How well do first-principles methods describe defect stannite ZnGa2Se4?

### Bulk modulus
| source | value | notes |
|---|---|---|
| lab | 47 GPa | defect stannite, powder, 300 K, high-pressure X-ray diffraction |
| r2SCAN meta-GGA | 46 GPa | calculated |
| r²SCAN+rVV10 | 50 GPa | calculated |

### Band gap
| source | value | notes |
|---|---|---|
| lab | 2.44 eV | defective stannite, single crystal, 0 K, temperature-dependent optical absorption |
| lab | 2.32 eV | defective stannite, single crystal, 298 K, optical absorption |
| DFT (PBEsol) | 1.05 eV | calculated |
| MGGAC | 2.36 eV | calculated |
| DFT (PBE) | 1.00 eV | calculated |
| r²SCAN+D3(BJ)-ATM | 1.64 eV | calculated |
| WC | 1.01 eV | calculated |
| HISS+SOC | 2.40 eV | calculated |
| TASK | 2.35 eV | calculated |
| PBEsol+D3 | 1.07 eV | calculated |
| SCAN+rVV10 | 1.44 eV | calculated |
| r2SCAN meta-GGA | 1.60 eV | calculated |
| DFT-LDA | 0.95 eV | calculated |
| HSE06 hybrid DFT | 2.09 eV | calculated |
| LC-ωPBE | 6.59 eV | calculated |
| r²SCAN+D4 | 1.64 eV | calculated |